{"compound": "copper antimony ditelluride", "space_group": "P3m1, #156", "method": "HSE", "calculated least direct gap [eV]": 0.88, "density [g/cm³]": 6.42, "energy above competing phases [meV/atom]": 21}
{"compound": "Ga2SbP", "space_group": "I-42d, #122", "method": "HSE", "calculated least direct gap [eV]": 1.58, "density [g/cm³]": 5.01, "energy above competing phases [meV/atom]": 39}
{"compound": "chromium selenide bromide", "space_group": "I4_1md, #109", "method": "HSE", "calculated least direct gap [eV]": 2.16}
{"compound": "Sm3SbO7", "space_group": "Amm2, #38", "method": "r2SCANh", "remark": "4f levels left out", "calculated least direct gap [eV]": 4.96}
{"compound": "stannite Cu2ZnSiTe4", "space_group": "I-42m", "method": "HSE", "calculated least direct gap [eV]": 1.16, "expt.": "band gap 1.47 eV (tetragonal)"}
{"compound": "Li3NbS4", "space_group": "I-42m, #121", "method": "HSE", "calculated least direct gap [eV]": 3.58}
{"compound": "ZrTiN2I2", "space_group": "Pmm2", "method": "HSE", "calculated least direct gap [eV]": 1.31}
{"compound": "orthorhombic SiS2", "space_group": "Ibam", "method": "HSE", "calculated least direct gap [eV]": 4.36}
{"compound": "mercury(II) chloride", "space_group": "Pnma, #62", "method": "HSE", "calculated least direct gap [eV]": 4.11, "expt.": "band gap 4.4 eV"}
{"compound": "K3Ba2Bi3", "space_group": "I-42m", "method": "HSE", "calculated least direct gap [eV]": 0.59}
{"compound": "sodium lanthanum sulfide", "space_group": "R-3m, #166", "method": "r²SCAN", "calculated least direct gap [eV]": 3.33}
{"compound": "Pt4Sn3Sb2Se3", "space_group": "R3, #146", "method": "r²SCAN", "calculated least direct gap [eV]": 0.64}
{"compound": "AlI2Br", "space_group": "Cmc2_1, #36", "method": "HSE", "calculated least direct gap [eV]": 4.19}
{"compound": "AgScTe2", "space_group": "P3m1, #156", "method": "HSE06+D3", "calculated least direct gap [eV]": 1.66, "density [g/cm³]": 6.13, "energy above competing phases [meV/atom]": 73}
{"compound": "Li2NiP2", "space_group": "Cmcm", "method": "HSE", "calculated least direct gap [eV]": 1.87}
{"compound": "rhombohedral germanium monoselenide", "method": "HSE", "calculated least direct gap [eV]": 0.67, "expt.": "GeSe (orthorhombic layered, Pnma): smallest direct gap 1.21 eV (300 K, photoreflectance)"}
{"compound": "La2PoO2", "space_group": "I4/mmm, #139", "method": "HSE", "calculated least direct gap [eV]": 2.59}
{"compound": "CsTlI4", "space_group": "I-4, #82", "method": "HSE", "calculated least direct gap [eV]": 2.65}
{"compound": "Li3YAs2", "space_group": "P-3m1, #164", "method": "r²SCAN", "calculated least direct gap [eV]": 1.51}
{"compound": "AcMgGeH", "space_group": "P-6m2, #187", "method": "HSE", "calculated least direct gap [eV]": 1.00, "density [g/cm³]": 6.63, "energy above competing phases [meV/atom]": -78}
{"compound": "caesium telluride", "space_group": "Pnma, #62", "method": "HSE", "calculated least direct gap [eV]": 2.56, "expt.": "band gap 3.2 eV (p-type)"}
{"compound": "silver tantalate", "space_group": "Cc, #9", "method": "HSE", "calculated least direct gap [eV]": 3.28}
{"compound": "1T-platinum(IV) sulfide", "space_group": "P-3m1, #164", "method": "HSE", "calculated least direct gap [eV]": 1.62}
{"compound": "KCu2TaS4", "space_group": "P2, #3", "method": "HSE", "calculated least direct gap [eV]": 3.10}
{"compound": "NaBP2O7", "space_group": "Aem2, #39", "method": "HSE", "calculated least direct gap [eV]": 7.77}
{"compound": "La4(BH4)2(BO3)3(OH)", "space_group": "C2, #5", "method": "HSE", "calculated least direct gap [eV]": 5.97, "density [g/cm³]": 4.08, "energy above competing phases [meV/atom]": 68}
{"compound": "InGaS2", "space_group": "P-1, #2", "method": "HSE", "calculated least direct gap [eV]": 2.74}
{"compound": "K3BiO4", "space_group": "Pmn2_1, #31", "method": "r2SCAN+rVV10", "calculated least direct gap [eV]": 2.32}
{"compound": "half-Heusler LiCdSb", "method": "HSE", "calculated least direct gap [eV]": 0.98}
{"compound": "CsPdBr3", "space_group": "C2/m, #12", "method": "HSE", "calculated least direct gap [eV]": 2.54}
{"compound": "Li2HgSiTe4", "space_group": "I-4", "method": "HSE", "calculated least direct gap [eV]": 2.51}
{"compound": "Rb3PO2S2", "space_group": "Pnma, #62", "method": "HSE", "calculated least direct gap [eV]": 4.66}